Calculated properties

[LAK] ZrWMo2N4 (P2/m), -1.5% uniaxial strain along [010]: DOS within ~0.2 eV of EF = 0.454 states/eV per atom
[PBE] Cs2SrV4O12 (P4/mmm): computed minimum direct energy gap = 2.582 eV
[PBEsol] monoclinic PbSi3C4 (Cm): ΔEf = 0.33 eV atom⁻¹
[r²SCAN] orthorhombic ordered W0.5Mo0.5N (Pmm2), -3% (100) biaxial strain (remark: doubtful: the k-mesh, or the interpolation on it, may be too coarse): DOS within ~0.2 eV of EF = 0.495 states/eV per atom
[LDA+SOC] Nb2V2CN3 (Imm2), +3% uniaxial strain along [001]: DOS within ~0.2 eV of EF = 0.511 states/eV per atom
[PBEsol] monoclinic Sc3GaAl2N6 (Cm), +2.25% [100]/[001] shear strain: computed band gap = 2.52 eV
[PBE] hexagonal BaGeSi3O9 (P-6c2): average electron effective mass = 0.51 m₀
[PBE] Mg2Cu3O5 (I-4m2), at 12 GPa: net spin moment = 0.27 μ_B/atom
[PBE] Zn2MgWO6 (I4/m): density = 6.415 g/cm3, average distance from each atom to its closest neighbor = 1.977 Å, a-axis length = 5.519 Å, length of lattice vector c = 7.392 Å, average distance from the Zn site to its 12 nearest neighbors = 2.742 Å
[GW (G₀W₀@PBE)] monoclinic LiPSe2 (Cc), +0.8% (100) biaxial strain: computed minimum direct energy gap = 1.762 eV
[PBE] monoclinic HfWO5 (C2), at p = 8 GPa: computed band gap = 2.66 eV
[PBEsol] tetragonal Hf2Hg (I4/mmm): density = 14.74 g/cm3, average distance from each atom to its closest neighbor = 3.017 Å, a-axis length = 3.292 Å, length of lattice vector c = 11.59 Å, average distance from the Hg site to its 12 nearest neighbors = 3.109 Å [experiment: a = 3.345, c = 11.496 Å]